1. Ta5Sb3As (space group Cm): revPBE near-Fermi-level density of states (DOS, window half-width ≈ 0.4 eV) 0.371 states/eV per atom
2. anti-CdI2-type tantalum hemicarbide: GGA-PBEsol unit-cell parameter a 3.098 Å, cell length c 4.925 Å, density 15.17 g/cc, mean NN distance 2.180 Å, closest atom–atom distance 2.180 Å [measured: a = 3.091 Å (α, hexagonal), density 15.2 g/cm³]
3. Ti2N2ClBr (space group R3m), neutral N-on-Cl antisite, 24-atom cell, from the pure elements: DFT-LDA formation energy 5.17 eV
4. ordered W0.5Mo0.5Se2, neutral Mo vacancy in a sheet, 36-atom supercell: GGA-PBE (remark: doubtful) WF 4.82 eV
5. SnF2 (space group Fm-3m), (111) surface, 6.7 Å film: LAK electron affinity χ 1.58 eV
6. ZrCuSi2 (space group P4/nmm, No. 129): GGA-PBEsol unit-cell parameter a 3.679 Å, cell length c 8.944 Å
7. Fe4Ni (space group C2/m): PET-OMat-S (machine-learned potential) GH 69.57 GPa, E_Hill 181.7 GPa
8. Sc2GaN3 (space group P-3m1, No. 164), neutral interstitial Li, -0.5% equibiaxial strain in (0001) ∥ cubic {111}, supercell size: 24 atoms, pure elemental reservoirs: GGA-PBE (remark: doubtful: it includes the strain energy of another functional's geometry) formation energy 2.82 eV
9. diamond cubic silicon (space group Fd-3m, No. 227): HSE06@PBE theoretical energy gap 1.17 eV [measured: band gap 1.1 eV (diamond cubic)]
10. IrPt2PdSi4 (space group Pm, No. 6), neutral Si vacancy (site 1 of 4), 32-atom supercell: GGA-PBE near-Fermi-level density of states (DOS, window half-width ≈ 0.4 eV) 0.266 states/eV per atom
11. rock-salt SnSe (space group Fm-3m): PET-OMat-S (machine-learned potential) enthalpy of formation -0.44 eV/atom [measured: SnSe (SOL-B): formation enthalpy -22.6 kcal/mol, or -0.49 eV/atom (298 K)]
12. ordered Ta0.5Nb0.5C (space group R-3m, No. 166), neutral Ta vacancy, 28-atom supercell: GGA-PBEsol average displacement of first-nearest-neighbor atoms away from the defect site 0.044 Å, largest atomic shift in the host crystal 0.108 Å
13. Co2Ni2Cu, thin (001)-oriented layer, with a thickness of about 12 Å, orientation given in the ordered crystal's own axes: PW91 near-Fermi-level density of states (DOS, window half-width ≈ 0.2 eV) 1.112 states/eV per atom, spin polarization around the Fermi energy -73.09 %, maximum local spin moment 1.872 Bohr magnetons
14. AuAlSb4O12 (space group P2/m, No. 10), neutral Sb vacancy (site 1 of 2), 36-atom supercell, referenced to the pure elements: r2SCAN+SOC (remark: doubtful: it includes the strain energy of another functional's geometry) formation energy 5.43 eV
15. Al2InN3(10-10) surface (space group P-3m1, No. 164), d_slab = 13.1 Å: GGA-PBEsol (remark: doubtful: it includes the strain energy of another functional's geometry) γ_surf 2.98 J/m²
16. ordered Ta0.5Nb1.5VC3(100) surface (space group C2/m, No. 12), d_slab = 13.8 Å: DFT-LDA (remark: doubtful: it includes the strain energy of another functional's geometry) γ_surf 3.55 J/m²
17. Al4N3P (space group P3m1), C substituting for N (site 3 of 3), 16.7% C: PBE+D3(BJ) near-Fermi-level density of states (DOS, window half-width ≈ 0.4 eV) 0.105 states/eV per atom
18. Al2B3N2P3 (space group Cm, No. 8): GGA-PBEsol enthalpy of formation -0.52 eV/atom
19. ordered In0.5Ga0.5N(11-20) surface (space group P3m1, No. 156), d_slab = 5.0 Å: r2SCAN+D4 theoretical smallest direct gap 0.920 eV [measured: In0.5Ga0.5N (alloy, wurtzite, P63mc): band gap 1.75 eV (film, 295 K, optical absorption)]
20. ordered Sn0.25Si0.75C (space group P-43m, No. 215), neutral C vacancy, 32-atom supercell: GGA-PBE average displacement of first-nearest-neighbor atoms away from the defect site -0.025 Å, largest atomic shift in the host crystal 0.507 Å
21. RuCu2Al6 (space group P-3m1, No. 164), neutral Cu vacancy, 36-atom supercell, referenced to the pure elements: GGA-PBE formation energy 0.95 eV
22. Ta3VO10 (space group Amm2), neutral Ta vacancy (site 3 of 3), 28-atom cell: r2SCANh (remark: doubtful: differences from other cells or methods may come from unequal k-meshes, smearings or other settings) net spin magnetisation per cell 5 Bohr magnetons, maximum local spin moment 0.999 Bohr magnetons
23. NbTi3Si3Ge (space group Pm, No. 6), neutral Si on the Ti site (site 3 of 3), 32-atom supercell, referenced to the pure elements: r²SCAN (remark: doubtful: it includes the strain energy of another functional's geometry) formation energy 1.70 eV
24. ordered Sc0.5Al0.5BN2 (space group P3m1, No. 156): r²SCAN conduction-band effective mass 1.20 mₑ